compound, space group, system, functional, remark, result, observed
K2PbI4, Imma, -, PET-OMat-S (machine-learned potential), -, isotropic shear modulus μ (Hill approximation) 6.65 GPa; Hill-averaged Young's modulus 17.06 GPa; Poisson's ratio (Voigt–Reuss–Hill average) 0.282; longitudinal sound velocity vl (polycrystalline) 2.288 km/s; polycrystalline transverse sound velocity 1.260 km/s; Debye temperature from elastic constants 117.7 K, -
AuAlSe2, I-42d, -, mBEEF, -, formation energy -0.54 eV atom⁻¹, -
AgIn2F7, R-3m, -, Hartree-Fock, -, calculated VBM–CBM gap 12.33 eV, -
TiFe3Al2, P4/mmm, -, PBEsol, without LO-TO splitting, maximum zone-center phonon frequency (no LO-TO splitting) 362 cm⁻¹, -
NaNCO, R3m, (0001) plane strained biaxially by +1.2%, GW (G0W0@PBE), -, calculated VBM–CBM gap 7.61 eV, -
C2H7N3O2, P-1, -, r2SCAN, -, harmonic mean of the directional hole effective masses 3.831 m_0, -
ScGa2AlN4, Pm, +2.25% shear strain between [100] and [010], LDA, doubtful, harmonic mean of the directional hole effective masses 0.696 m_0, -
CrPt9Cu2, P4/mmm, -, MACE-MPA-0 (machine-learned potential), -, isotropic shear modulus μ (Hill approximation) 83.24 GPa; Hill-averaged Young's modulus 222.2 GPa; elastic stiffness coefficient c11 299.4 GPa; elastic stiffness coefficient c12 183.6 GPa; elastic stiffness coefficient c13 186.9 GPa; elastic stiffness coefficient c33 300.4 GPa, -
LiBa2O6I, Fm-3m, -, PBEsol, -, isotropic shear modulus μ (Hill approximation) 47.44 GPa; Hill-averaged Young's modulus 120.5 GPa; elastic stiffness coefficient c11 125.5 GPa; elastic stiffness coefficient c12 68.29 GPa; elastic stiffness coefficient c44 66.62 GPa; Poisson's ratio (Voigt–Reuss–Hill average) 0.270, -
strontium monoaluminate, P21/m, -, AM05, doubtful: it includes the strain energy of another functional's geometry, formation energy -3.04 eV atom⁻¹, SrAl2O4 (SOL-A): formation enthalpy = -559.4 kcal/mol (298 K)
Sr2BiNbO6, C2/m, -, r2SCAN, -, ⟨d⟩ from the Sr site to its 5 NNs 2.567 Å, -
Pb5SO8, P21/c, +1% biaxial strain in the (001) plane, r2SCAN, -, average volume per atom 18.2 Å³ per atom, unstrained Pb5SO8 (P21/c): volume = 17.52 Å³/atom (diffraction)
RbLiSiF6, P312, -, BLYP, -, average volume per atom 15.7 Å³ per atom, -
Hf2TiVO8, Pmmm, -, SOGGA, -, net spin moment 0.08 μ_B/atom, -
CaMg6Lu, P-6m2, -, PBEsol, -, lowest q = 0 optical phonon frequency ν_opt (minus sign if imaginary) 60.71 cm⁻¹, -
Ti3NP, I4/mcm, -, MACE-MPA-0 (machine-learned potential), without LO-TO splitting, maximum zone-center phonon frequency (no LO-TO splitting) 490 cm⁻¹, -
Cr2Pt9Cu, I4/mmm, I4/mmm order with 67% unlike pairs, PBEsol, -, density ρ 18.66 g/cc; nearest-neighbor distance averaged over all atoms 2.714 Å; length of lattice vector a 5.447 Å; c 23.08 Å, -
TlLaIn2Cl6, R3, -, AM05, -, formation energy -1.50 eV atom⁻¹, -
Mn5CuGe2, Amm2, -2% uniaxial strain along [010], PBEsol, -, "N(E) within ~0.2 eV of EF 0.854 states/eV per atom; DOS spin polarization near EF 33.21 %; highest spin magnetic moment among all atomic sites 1.910 μ_B; strain-induced change in total energy 3.562 meV/atom; uniaxial stress (+ tensile, − compressive) -4.888 GPa", -
MgAg2SnS4, P-42m, -, r2SCAN, -, formation energy -0.66 eV atom⁻¹, -
Pb4SnS2Se3, R-3m, (0001) plane strained biaxially by +2%, HSE06, -, calculated minimum direct band gap 0.677 eV, -
Y3RuPb3Ge2, P-62m, -, optB86b-vdW, doubtful: it includes the strain energy of another functional's geometry, formation energy -0.45 eV atom⁻¹, -
C4H9PO4Se, Pc, -, r2SCAN+rVV10, -, average volume per atom 11.0 Å³ per atom, -
C2H5O3Re, P21/c, at 4.5 GPa, rVV10, -, average volume per atom 8.9 Å³ per atom, "C2H5O3Re (P21/c) at ambient pressure: volume = 11.16 Å³/atom (150 K, diffraction)"
Hf4ZrSe5Te5, P3m1, -, r2SCAN+rVV10, -, average volume per atom 28.1 Å³ per atom, -
In3Ga2BAs6, P3m1, -, r2SCAN0, "doubtful: the run may have ended in a false, metastable or unconverged electronic or spin state", calculated VBM–CBM gap 0.53 eV, -
γ-tellurium(IV) oxide, P212121, uniaxial strain ∥ [001]: +1%, SG4, -, "harmonic mean of the directional hole effective masses 3.462 m_0; median photon energy of the optical transitions 5.989 eV; strain-induced change in total energy 0.065 meV/atom; uniaxial stress (+ tensile, − compressive) 0.359 GPa", -
AgCu2PO4, I-42m, -, PBEsol, -, lowest q = 0 optical phonon frequency ν_opt (minus sign if imaginary) -85.31 cm⁻¹, -
FeCo2Ni9, P4/mmm, at 4 gigapascals, PBEsol, -, average volume per atom 10.3 Å³ per atom, -
zinc fluorotitanate, Fm-3m, at 12 gigapascals, LC-ωPBE, -, calculated VBM–CBM gap 12.09 eV, -
RuPt4Zn, P4/mmm, -, SOGGA11, -, formation energy -0.19 eV atom⁻¹, -
ZrTi2SnS8, P2, -, r2SCAN+D3(BJ), -, formation energy -1.34 eV atom⁻¹, -